MoW2Ta3 (Cmmm), neutral Ta on the W site (site 2 of 3), 36-atom cell by DFT (PBEsol) -> density of states within about 0.4 eV of the Fermi level 0.748 states/eV per atom
Zr6HfC2N5 (Imm2), P dopant on a N site (site 4 of 5), 1 in 10 by hybrid DFT (HSE06) -> substitution energy 2.71 eV
GaAu2Y3Mg3 (P-62m), (10-10) surface, 13.1 Å film by DFT (r2SCAN) -> mean distance to the nearest neighbour 2.863 Å, distance between the film's outermost nuclei 11.67 Å, shortest distance between two atoms 2.750 Å
LaCdIn2Al4 (P4/mmm) by hybrid DFT (HSE06) (remark: doubtful: it includes the strain energy of another functional's geometry) -> formation energy -0.12 eV per atom
Hf5S3Se5Te2 (P3m1), I dopant on a Se site (site 2 of 5), 1 in 15 by DFT (LDA) (remark: doubtful: it includes the strain energy of another functional's geometry) -> substitution energy 0.16 eV
HoSF (P4/nmm), (100) surface, 3.7 Å film by DFT (PBEsol) -> largest spin moment on one atom 3.781 μB
RhV2C (P6_3/mmc), (11-20) surface, 7.1 Å film by hybrid DFT (HSE06) -> density of states within about 0.2 eV of the Fermi level 0.522 states/eV per atom
MnCu2SiS4 (Pmn2_1) by hybrid DFT (HSE06) -> calculated widest gap near the Fermi level 2.515 eV, calculated gap between filled and empty levels 2.515 eV, largest spin moment on one atom 4.469 μB; vs experiment: ordered moment = 4.1 μB (for Mn, 2 K, neutron powder diffraction)
In2ZnGeO6 (C2/m), neutral vacant Zn site, 40-atom cell, from the pure elements by DFT (r2SCAN) -> formation energy 5.74 eV
θ-aluminum(III) oxide (C2/m) by PBEsol+D3(BJ) -> calculated widest gap near the Fermi level 4.588 eV, calculated gap between filled and empty levels 4.588 eV; vs experiment: band gap = 7.4 eV (θ)
HgCd4Se5 (R3m), (11-20) surface, 6.5 Å film by HSEsol -> calculated smallest direct gap 2.028 eV
Ru5Mo2 (R-3m), (11-20) surface, 4.0 Å film by DFT (LDA) (remark: doubtful: it includes the strain energy of another functional's geometry) -> surface energy 3.34 J/m²
Pt6HfSc (P4/mmm), neutral vacant Sc site, 32-atom cell, from the pure elements by DFT (r2SCAN) (remark: doubtful: it includes the strain energy of another functional's geometry) -> formation energy 5.05 eV
MgScCu2Ga2 (P-3m1), neutral Ga-on-Sc antisite, 36-atom cell by DFT (PBEsol) -> density of states within about 0.4 eV of the Fermi level 0.375 states/eV per atom
ZrHf4SSe9 (P3m1), neutral vacant Hf site (site 1 of 4), 45-atom cell by SCAN+rVV10 (remark: doubtful: the moment doesn't fit the electron count, so bands are partly filled on this k-mesh) -> net spin moment of the cell 2.997 μB, largest spin moment on one atom 0.332 μB
CaBSi (P-6m2) by HISS -> density of states within about 0.2 eV of the Fermi level 0.250 states/eV per atom, mean Fermi velocity 7.547 10⁵ m/s
MgTiO3 (magnesium titanium trioxide) (P-1), neutral vacant O site (next to 2 Mg and 2 Ti), 30-atom cell, from the pure elements by MACE-MPA-0 (machine-learned potential) -> formation energy 6.09 eV
YLi2CsBr6 (P1), Cd dopant on a Li site (site 2 of 2), 1 in 6 by r²SCAN+D3(BJ) -> calculated widest gap near the Fermi level 2.321 eV, calculated gap between filled and empty levels 0.891 eV
GaIn3Mg4 (P4/mmm), (110) surface, 6.8 Å film by PET-OMAD-S (machine-learned potential) -> surface energy 0.62 J/m²
ZnSr2PAs (Cmc2_1), (110) surface, 12.2 Å film by DFT (PBEsol) -> electron affinity 2.01 eV
Mo3Cs2As3 (P-6m2), Si dopant on an As site (site 2 of 2), 1 in 12 by BEEF-vdW (remark: doubtful: it includes the strain energy of another functional's geometry) -> substitution energy 1.28 eV
MoPdP2 (P6_3/mmc) by MS0 -> density of states within about 0.4 eV of the Fermi level 0.299 states/eV per atom
Al2Ru3CoNb4 (C2) by PET-OMat-S (machine-learned potential) -> bulk modulus 188 GPa
Zr2TiCo2Si3 (Cmc21) by HSE12s -> calculated band gap 0.00 eV
Na5Co2S4Br (I4mm), neutral Co interstitial, 36-atom cell by hybrid DFT (HSE06) (remark: doubtful) -> calculated widest gap near the Fermi level 1.599 eV, calculated gap between filled and empty levels 1.599 eV, net spin moment of the cell 1 μB, largest spin moment on one atom 2.433 μB
Ca2GeS4 (P21), As substituting for S (site 3 of 4), 1 in 16 by BEEF-vdW (remark: doubtful) -> calculated widest gap near the Fermi level 1.105 eV
IrY2Ge (P2_1/m) by PET-OMAD-S (machine-learned potential) -> volume 21.7 Å³ per atom
BiPb3Pt (P4_2/mnm) by rev-vdW-DF2 -> density of states within about 0.4 eV of the Fermi level 0.463 states/eV per atom
Zn4HgTe5 (I-4m2), (100) surface, 4.4 Å film by HSEsol -> electron affinity 3.12 eV
MgB2S4 (I4/m), neutral S vacancy, 56-atom cell, from the pure elements by SG4 (remark: doubtful: it includes the strain energy of another functional's geometry) -> formation energy 3.52 eV
Sn3ZnIr4Sr2 (P-4m2), neutral vacant Sn site (4-fold site), 30-atom cell, from the pure elements by DFT (LDA) (remark: doubtful: it includes the strain energy of another functional's geometry) -> formation energy 2.83 eV
V3P (I-4) by HSEsol -> density of states within about 0.4 eV of the Fermi level 0.509 states/eV per atom